Formula & Symmetry & System & observed & Method & Remark & V/N [Å³ per atom] \\
\hline
tetragonal perovskite TiPbO$_3$ & - & - & volume = 12.66 Å³/atom (90 K, diffraction) & PET-OMAD-S (machine-learned potential) & doubtful: it relaxed to a cell whose proportions differ from the given one's by over 8% & 12.6 \\
GaIn$_3$N$_4$ & Pm, no. 6 & - & - & PBEsol+D3(BJ) & - & 14.4 \\
Nb$_2$Sr$_3$S$_7$ & C2/m, no. 12 & at p = 1 GPa & - & DFT-PBEsol & - & 22.7 \\
Al$_4$CdMgO$_8$ & F$\bar{4}$3m, no. 216 & +3% (001) biaxial strain & - & SevenNet-0 (machine-learned potential) & - & 10.5 \\
Zn$_2$SSe & R3m, no. 160 & +1.2% [0001] uniaxial strain & - & SevenNet-0 (machine-learned potential) & - & 22.0 \\
RuAl2B6 & R-3m & - & - & MACE-MPA-0 (machine-learned potential) & - & 8.4 \\
Co4InBi & P-6m2 & - & - & DFT-PBEsol & - & 14.0 \\
AlN & - & - & volume = 10.43 Å³/atom (diffraction) & r²SCAN+rVV10 & - & 10.4 \\
pilsenite (Bi$_4$Te$_3$) & - & - & volume = 34.22 Å³/atom (diffraction) & PBE+D3(BJ) & - & 33.8 \\
TaCo$_3$Li$_2$O$_8$ & R$\bar{3}$m, no. 166 & - & - & DFT-PBEsol & - & 9.5 \\
SnPbSrBaO$_6$ & I$\bar{4}$, no. 82 & - & - & SevenNet-l3i5 (machine-learned potential) & - & 15.1 \\
thiospinel Ti$_2$LiS$_4$ & - & - & - & DFT-PBEsol & - & 18.0 \\
Sn$_2$CO$_6$ & C222, no. 21 & - & - & PET-OMat-S (machine-learned potential) & - & 16.8 \\
SnCuNi & P3m1, no. 156 & - & - & DFT-PBEsol & - & 16.2 \\
W2TiRuO8 & Pm & +1.5% biaxial strain in the (001) plane & - & PET-OMAD-S (machine-learned potential) & - & 10.9 \\
CrAgS$_2$ & R3m, no. 160 & - & volume = 17.93 Å³/atom (4 K, diffraction) & DFT-PBEsol & - & 17.4 \\